Bi3S3O2 in I4/mmm | HSE06+D3(BJ) | theoretical E$_{gap}$ 0.88 eV
MoSbF$_6$ in P3 | DFT-HSE06 (remark: not the ground state) | theoretical E$_{gap}$ 3.48 eV
ordered Mg$_{0.5}$Zn$_{0.5}$O in R-3m | HSE06@PBE | theoretical E$_{gap}$ 4.49 eV; vs measured: Mg0.5Zn0.5O (alloy, P63mc): band gap = 4.5 eV (film)
CsHg$_2$GaTe$_4$ in I222, fixed CsHg$_2$InTe$_4$ cell | DFT-PBEsol | theoretical E$_{gap}$ 1.11 eV